| formula | symmetry | system | functional | remark | result | experiment |
|---|---|---|---|---|---|---|
| layered hexagonal AlN | - | Ge(Al), 1 in 16 | DFT (PBE) | - | substitution energy 5.05 eV | - |
| TiYGe | P4/nmm | (100) surface, 6.0 Å film | DFT (PBEsol) | - | specific surface energy 1.76 J/m2 | - |
| AlScN₂ | Pmmn | - | MACE-MPA-0+D3(BJ) (machine-learned potential) | - | volume per atom 9.8 Å^3/atom | - |
| Cs2AgAuI3Cl3 | Fmm2 | - | SCAN | doubtful: it includes the strain energy of another functional's geometry | E_mix (ref. Cs₂Au₂I₃Cl₃ and Cs₂Ag₂I₃Cl₃, both Fmm2) -1.875 meV atom⁻¹ | - |
| Zr10Al3Sb3 | P-62m | Ge substituting for Al, 1 in 6 | MACE-MPA-0 (machine-learned potential) | - | substitution energy -1.01 eV | - |
| Sn4Ge7Si | P3m1 | neutral Si-on-Ge antisite (site 7 of 7), 36-atom cell | DFT (r2SCAN) | - | electronic DOS in a window of about ±0.4 eV centered on the Fermi energy 0.111 states/eV per atom | - |
| α-quartz GeO₂ | P3₂21 | - | DFT (r2SCAN) | - | volume per atom 13.6 Å^3/atom | volume = 13.54 Å³/atom (298 K, diffraction) |
| ZnMgGeO₄ | Imma | - | DFT (PBE) | - | static dielectric constant ε0 11.1 | - |
| Pb₄Au | Ccce | - | SevenNet-l3i5 (machine-learned potential) | - | volume per atom 29.6 Å^3/atom | - |
| GeSi5 | P-3m1 | P substituting for Ge, 1 in 8 | DFT (PBEsol) | - | substitution energy 0.07 eV | - |
| diamond cubic Si | - | (001) surface, 5.4 Å film, hydrogen-capped | r2SCAN+rVV10 | - | calculated lowest direct band-gap energy E_dir 2.261 eV | bulk Si (Fd-3m): smallest direct gap = 3.4 eV (300 K) |
| Cd₂STe | R3m | Teᵢ⁰, 28-atom cell, from the pure elements | optB88-vdW | doubtful: it includes the strain energy of another functional's geometry | defect formation enthalpy ΔHf 2.03 eV | - |
| W₃Ta₂Ge₅Si₅ | Cm | V(Si)⁰ (next to 1 Ge, 4 Si, 4 Ta and 1 W), 45-atom cell, from the pure elements | DFT (PBEsol) | - | defect formation enthalpy ΔHf 3.19 eV | - |
| Ge₂Bi₃SbTe₈ | Pm | ultrathin sheet, 1 layer | HSE06@PBE | - | CBM depth below vacuum 3.97 eV | - |
| ZrHfGe₂O₈ | I-4 | Liᵢ⁰, 24-atom cell, from the pure elements | r2SCAN+rVV10 | - | defect formation enthalpy ΔHf 1.70 eV | - |
| ZnMgK₂F₆ | Fm-3m | - | DFT (PBE) | - | conduction-band effective mass 0.53 m_0 | - |
| Al2AsSb | P3m1 | (11-20) surface, 8.4 Å film | HSE06@PBE | - | CBM depth below vacuum 3.58 eV | - |
| MoW₂Nb₂ | I4/mmm | - | SevenNet-0 (machine-learned potential) | - | bulk modulus 244 GPa | - |
| BiSrO₂I | Cmcm | (100) surface, 8.8 Å film | DFT (PBEsol) | - | specific surface energy 0.92 J/m2 | - |
| MoFe2B4 | Immm | (001) surface, 18.8 Å film | DFT (r2SCAN) | - | electronic DOS in a window of about ±0.2 eV centered on the Fermi energy 0.376 states/eV per atom; electron spin polarization in an energy window around EF -42.24 %; largest atomic spin magnetic moment 2.110 μB | - |
| IrMn₂Ge | F-43m | - | DFT (PBEsol) | - | cell parameter a 5.854 Å | - |
| CuPt-ordered Ga₂PAs | - | (11-20) surface, 9.8 Å film | HSE06@PBE | - | CBM depth below vacuum 3.99 eV | - |
| AgFe₃ | Pm-3m | - | DFT (PBE) | - | total magnetic moment per atom 2.00 μ_B/atom | - |
| Si₂CGe | R3m | P(C), 1 in 7 | SCAN | - | electronic DOS in a window of about ±0.4 eV centered on the Fermi energy 0.184 states/eV per atom | - |
| hexagonal Gd2O3 | P-3m1 | (0001) surface, 11.7 Å film | DFT (PBEsol) | - | calculated band gap Eg 2.99 eV | bulk Gd2O3 (Ia-3): band gap = 5.6 eV |
| SnSTe | - | ultrathin sheet | DFT (PBEsol) | doubtful | electronic DOS in a window of about ±0.4 eV centered on the Fermi energy 0.368 states/eV per atom | - |
| α-GeSe | Pnma | ultrathin sheet, 2 layers | HSE06@PBE | - | CBM depth below vacuum 3.35 eV | GeSe (Pnma): electron affinity = 4.27 eV (ionisation energy less the band gap) |
| FeRu | Pm-3m | (110) surface, 6.3 Å film | DFT (PBE) | - | mean nearest-neighbour distance 2.519 Å; geometric slab thickness excluding atomic radii 4.345 Å; minimum interatomic distance 2.470 Å | - |
| NbP | I41md | - | DFT (PBEsol) | - | ΔHf -1.10 eV atom⁻¹ | - |
| Zr₂CS MAX phase | - | (11-20) surface, 5.1 Å film | r2SCAN+rVV10 | - | calculated band gap Eg 0.00 eV | bulk Zr2CS (211 MAX phase, hexagonal, P63/mmc): band gap = 0 eV (metallic, no gap) |
| Mo₂WNbTa₂ | Cmm2 | - | DFT (PBEsol) | - | elastic Debye temperature θD 320.2 K | - |
| TiZrSeSO₄ | - | ultrathin sheet | DFT (PBEsol) | doubtful: the cell and its end members may not have kept one structure | mixing enthalpy ΔH_mix with respect to ZrTiSeS₅ and ZrTiSeO₅ in the same 2D structure -117.6 meV atom⁻¹ | - |